Calculated properties

When FeNi2GaN [P4/mmm] is calculated with DFT-PBE, the volume is 10.9 Å³/atom.
When the (100) surface of HfO2 [P42/nmc] (5.4 Å film) is calculated with PBE+rVV10L, the ionization energy is 4.77 eV.
When zincblende CdS(1 1 0) [F-43m] (6.2 Å film) is calculated with hybrid DFT (HSE06), the calculated band gap is 2.81 eV. As measured, bulk CdS (zincblende, F-43m) has a band gap of 2.4 eV (300 K, direct).
When CdZnSe2 [R3m] is calculated with DFT-PBEsol, the calculated band gap is 0.62 eV. In the lab, CdZnSe2 (alloy, F-43m) shows a band gap of 2.1 eV (experimental value quoted from Adachi's 2009 compilation).
We ran SevenNet-0 (machine-learned potential) on a neutral missing O atom (site 1 of 6) in Pb3ZrTi2O9 [P4mm] (30-atom cell, from the pure elements) and found that its formation energy is 5.38 eV.
When Hf3As2S3(10-10) [P-62m] (12.3 Å film) is calculated with DFT-PBE (remark: doubtful), the density of states within about 0.2 eV of the Fermi level is 0.126 states/eV per atom.
We ran HSE06@PBE on a 2D sheet of BiSbSe2I2 [Pmc2_1] (2 layers) and found that its electron affinity is 4.43 eV.
When NbP(1 1 0) [I4_1md] (3.5 Å film) is calculated with DFT (LDA) (remark: doubtful: it includes the strain energy of another functional's geometry), the surface energy is 2.52 J/m2.
When InAlO3(11-20) [R3c] (5.2 Å film) is calculated with DFT-PBE, the electron affinity is 4.71 eV.
We ran DFT-PBE on MgSiO3(0 0 1) [Pnma] (4.8 Å film) and found that its surface energy is 1.08 J/m2.
We ran rev-vdW-DF2 on a Cl-on-Se substitution in WMoSe2Te2 [P-6m2] (1 in 8) and found that its lattice constant a is 3.429 Å, its lattice constant c is 13.49 Å, its mean distance from the doped site to its 3 nearest neighbours is 2.546 Å and its change in volume per atom is 0.157 %.
We ran MACE-MPA-0 (machine-learned potential) on CO2(0001) [P3_121] (7.7 Å film) and found that its surface energy is -1.00 J/m2.
When a neutral Te vacancy (site 1 of 3) in Mo2SeTe3 [P3m1] (24-atom cell) is calculated with rev-vdW-DF2, the mean outward shift of the defect site's first shell of neighbours is -0.098 Å and the largest shift of a host atom is 0.124 Å.
We ran DFT-PBE on CdZn2O3 [Imm2] and found that its lattice constant a is 3.356 Å, its lattice constant b is 10.16 Å, its lattice constant c is 4.799 Å, its density is 5.906 g/cm³, its mean distance to the nearest neighbour is 2.031 Å and its shortest distance between two atoms is 1.991 Å.
When a Hg-on-In substitution in Fe2Co4InSb [R-3m] (1 in 4) is calculated with DFT-PBE (remark: doubtful), the density of states within about 0.4 eV of the Fermi level is 0.664 states/eV per atom and the spin polarisation near the Fermi level is -44.78 %.
When alpha-Ga2O3(0001) (13.4 Å film) is calculated with PBE+D4 (remark: doubtful: it includes the strain energy of another functional's geometry), the surface energy is 1.43 J/m2.
We ran DFT (LDA) on the (110) surface of Au2PbP2 [Cmcm] (12.7 Å film) (remark: doubtful: it includes the strain energy of another functional's geometry) and found that its surface energy is 0.72 J/m2.
We ran DFT-PBE on a neutral missing N atom (next to 6 W) in TaW2N3 [P-6m2] (24-atom cell, from the pure elements) and found that its formation energy is -0.50 eV.
When PtCu4 [Immm] is calculated with MACE-MPA-0 (machine-learned potential), the bulk modulus is 156 GPa.
When a sheet of WMoTe4 [Cm] (4 layers) is calculated with r2SCAN+rVV10 (remark: doubtful), the electron affinity is 4.01 eV.
When a neutral Mg-on-Si antisite in chalcopyrite MgSiAs2 [I-42d] (32-atom cell, from the pure elements) is calculated with SevenNet-l3i5 (machine-learned potential), the formation energy is -0.29 eV.
When LiBiSeTe [Pmn2_1] is calculated with rev-vdW-DF2, the calculated band gap is 0.76 eV.
We ran MACE-MPA-0 (machine-learned potential) on Sn substituting for In in CuAu-ordered InGaP2 [P-4m2] (1 in 8) and found that its substitution energy is 0.62 eV.
We ran HSE06@PBE on AgCl [P6_3mc] and found that its calculated band gap is 2.62 eV. As measured, AgCl (phase not stated) has a band gap of 3.2 eV (50 K).